First-principles data

Re2Al (I4/mmm, #139) / PET-OMATPES (a learned potential that was trained on r2SCAN), at its own relaxed structure and not DFT's / volume 14.2 Å³/atom
α-Fe2O3 (R-3c) / r2SCAN+D3 / elastic constant C33 314 GPa / elastic constant C44 83.3 GPa / elastic constant C66 92.7 GPa; vs experiment: C33 = 299.2 GPa (single crystal, 298 K, ultrasonic), C44 = 85.3 GPa (hematite, single crystal, natural crystal, slightly imperfect), C66 = 93.5 GPa (hematite, single crystal)
alpha-molybdic anhydride / GGA-PBE (remark: it relaxed far from the starting structure) / lattice constant a 16.795 Å / lattice constant b 3.680 Å / lattice constant c 3.940 Å; vs experiment: a = 13.855, b = 3.696, c = 3.963 Å (diffraction, on the paper's own axes)
cubic BaZrO3 (Pm-3m) / r2SCAN+D3 / isotropic shear modulus 103 GPa / isotropic Young's modulus 255 GPa / isotropic Poisson's ratio 0.245 / elastic constant C11 328 GPa / elastic constant C12 86.0 GPa / elastic constant C13 86.0 GPa; vs experiment: shear modulus = 103 GPa, Young's modulus = 243 GPa, Poisson's ratio = 0.31
rhombohedral dibismuth tritelluride / PBE0 / isotropic shear modulus 10.4 GPa / isotropic Young's modulus 26.1 GPa / isotropic Poisson's ratio 0.249 / elastic constant C11 60.4 GPa / elastic constant C12 16.5 GPa / elastic constant C13 8.0 GPa; vs experiment: shear modulus = 18 GPa (polycrystal, 300 K, resonant ultrasound), Young's modulus = 32.4 GPa (single crystal, bulk, nanoindentation), C11 = 68.47 GPa (single crystal, 300 K, sound velocity), C12 = 21.8 GPa (280 K, ultrasound), C13 = 27 GPa (280 K, ultrasound)
C15 HfMo2 / revTPSS / lattice constant a 7.507 Å; vs experiment: a = 7.56 Å (C15 Cu2Mg type)
LuCo3B2 (P6/mmm, #191) / LDA / formation energy -0.64 eV/atom
hcp Re (P63/mmc) / B3LYP / elastic constant C33 681 GPa / elastic constant C44 127 GPa / elastic constant C66 201 GPa; vs experiment: C33 = 717 GPa (hexagonal, single crystal, 293 K, ultrasonic), C44 = 162.5 GPa (single crystal, 298 K), C66 = 171.4 GPa (hexagonal, single crystal, 298 K)